Within r²SCAN+U, ZrMnO3 (R3c) is found to have a formation energy of -3.06 eV per atom.

Within r2SCAN, Sr5CaAl2O8F2 (Fmm2) is found to have a formation energy of -3.36 eV per atom.

Within r2SCAN, Pd5Te6 (C2/m) is found to have a formation energy of -0.29 eV per atom.

Ti2CaBaO6 (P4/mmm) was studied in HSE06, where its formation energy equals -3.21 eV per atom.

SnBeAg2Se4 (I-42m) was studied in r2SCAN, where its formation energy equals -0.41 eV per atom.

ZnCa2N2 (I4/mmm) was studied in HSEsol, where its formation energy equals -0.76 eV per atom. When ZnCa2N2 (I4/mmm) is measured, the formation enthalpy is -379 kJ/mol, or -0.785 eV/atom (298 K, calorimetry).

Within r2SCAN, Ni2TlSe2 (I4/mmm) is found to have a formation energy of -0.31 eV per atom.

Zn5Cu2Pd (I4/mmm) was studied in r2SCAN, where its formation energy equals -0.23 eV per atom.

Within r2SCAN, stumpflite (PtSb) is found to have a formation energy of -0.43 eV per atom. Experimentally, it has a formation enthalpy of -105 kJ/mol, or -0.545 eV/atom (298.15 K, direct synthesis calorimetry).

CrAlSr2AsO3 (P4/nmm) was studied in r2SCAN, where its formation energy equals -2.43 eV per atom.

Within r2SCAN, Mn2LaSi2 (I4/mmm) is found to have a formation energy of -0.63 eV per atom.

Gd2PdSb4 (P-4m2) was studied in r2SCAN, where its formation energy equals -0.86 eV per atom.

cubic double perovskite barium yttrium niobate was studied in r2SCAN, where its formation energy equals -3.40 eV per atom.

Within r2SCAN, CaPdCd2 (Pnma) is found to have a formation energy of -0.53 eV per atom.

Within r²SCAN+rVV10, Sn3CuTi5 (P63/mcm) is found to have a formation energy of -0.41 eV per atom.

Within r2SCAN, cubic zirconium(IV) pyrophosphate (Pa-3) is found to have a formation energy of -2.84 eV per atom.

Within r2SCAN, NiHf36Si17C18 (P-6m2) is found to have a formation energy of -0.83 eV per atom.

RbPrO2 (R-3m) was studied in r2SCAN, where its formation energy equals -2.77 eV per atom.

Within r²SCAN+rVV10, Pm3NaSe4 (Pm-3m) is found to have a formation energy of -2.07 eV per atom.

Within r2SCAN, ZnIr16Si15 (Cm) is found to have a formation energy of -0.69 eV per atom.

Within HSE06+D3, Pb2Li2S3 (C2/m) is found to have a formation energy of -0.97 eV per atom.

Al4YGd (F-43m) was studied in r2SCAN, where its formation energy equals -0.57 eV per atom.

Zn2OSe (I-42d) was studied in r2SCAN, where its formation energy equals -1.14 eV per atom.

Hf2Nb2C3 (C2/m) was studied in r2SCAN, where its formation energy equals -0.86 eV per atom.

Ti3GeC2 MAX phase was studied in PBEsol, where its formation energy equals -0.93 eV per atom.

Cd8Ga7SbP8S8 (P1) was studied in r²SCANh, where its formation energy equals -0.57 eV per atom.

Within r2SCAN, Ga3Sc10Sb3 (Amm2) is found to have a formation energy of -0.81 eV per atom.

Co2MgGe2 (I4/mmm) was studied in r2SCAN, where its formation energy equals -0.09 eV per atom.

SrBi2Ta2O9 (I4/mmm) was studied in r2SCAN, where its formation energy equals -2.58 eV per atom.

Cu4SrP3 (P4/mmm) was studied in r2SCAN, where its formation energy equals -0.46 eV per atom.

AgHf35 (P-6m2) (no spin) was studied in r2SCAN, where its formation energy equals 0.01 eV per atom.

Mg3RuO6 (R-3) was studied in r2SCAN, where its formation energy equals -2.12 eV per atom.